Q: What does DFT (PBEsol) give for Al1 B1 N2 (P3m1, #156)?
A: The mean atomic volume is 8.2 Å³ per atom.

Q: What does DFT (PBEsol) give for La1 Mn1 Zn2 (P4/mmm, #123)?
A: The mean atomic volume is 18.4 Å³ per atom.

Q: What does DFT (PBEsol) give for PbHfO3 (P4mm) (+0.8% uniaxial strain along [001])?
A: The mean atomic volume is 14.1 Å³ per atom.
When unstrained PbHfO3 (Pbam) is measured, the volume is 14.10 Å³/atom (100 K, diffraction).

Task: estimate the PBE+U result for NaMn3Fe2O8 (R3m).
Answer: mean atomic volume 11.5 Å³ per atom

Task: estimate the DFT (LDA) result for As1 B1 (P6_3/mmc, #194) (uniaxial strain ε = +3% along [11-20]).
Answer: mean atomic volume 18.1 Å³ per atom
Experimentally, unstrained As1 B1 (F-43m) has a volume of 13.63 Å³/atom (diffraction).

Q: What does DFT (PBE) give for ordered Ga1.5Al0.5NP (Cmm2, #35)?
A: The mean atomic volume is 16.0 Å³ per atom.

Q: What does DFT (PBE) give for β-FeB (Pnma) (+2% biaxial strain in the (001) plane)?
A: The mean atomic volume is 8.2 Å³ per atom.
Experiment gives unstrained FeB (Pnma) a volume of 8.23 Å³/atom (300 K, diffraction).

Q: What does DFT (PBEsol) give for Zr2CS MAX phase (P6_3/mmc, #194) (under 7.5 GPa pressure)?
A: The mean atomic volume is 14.5 Å³ per atom.
As measured, Zr2CS (P63/mmc) at ambient pressure has a volume of 15.12 Å³/atom (diffraction).

Task: estimate the PET-OMat-S (machine-learned potential) result for GeSi5 (P3m1).
Answer: mean atomic volume 20.9 Å³ per atom

Q: What does PET-OMat-S+D3(BJ) (machine-learned potential) give for Co1 K1 O2 (Cmme, #67) (+2% (001) biaxial strain)?
A: The mean atomic volume is 14.8 Å³ per atom.
In experiments on unstrained Co1 K1 O2 (P4/nmm), the volume is 14.36 Å³/atom (diffraction).

Task: estimate the MEAM (force field) result for Rh.
Answer: mean atomic volume 13.7 Å³ per atom
Experiment gives Rh (Fm-3m) a volume of 13.75 Å³/atom (diffraction).

Q: What does PET-OMAD-S (machine-learned potential) give for Hf1 O3 Sr1 (P4mm, #99) (under 10 GPa pressure)?
A: The mean atomic volume is 13.0 Å³ per atom.

Q: What does PET-MAD-S 1.6 (machine-learned potential) give for ordered Cd0.5Hg0.5Se (P3m1, #156) (-3% (11-20) biaxial strain)?
A: The mean atomic volume is 28.6 Å³ per atom.

Task: estimate the MACE-MPA-0 (machine-learned potential) result for TaNi2 (I4/mmm) (+0.75% biaxial strain in the (100) plane).
Answer: mean atomic volume 13.5 Å³ per atom
Measurements on unstrained TaNi2 (I4/mmm) find a volume of 13.23 Å³/atom (diffraction).

Q: What does DFT (PBEsol) give for O6 Si2 Sn1 (C222, #21) (uniaxial strain ε = -2.4% along [010])?
A: The mean atomic volume is 16.1 Å³ per atom.

Task: estimate the SevenNet-l3i5 (machine-learned potential) result for Bi2 Sr2 Zn1 (Ibam, #72).
Answer: mean atomic volume 34.8 Å³ per atom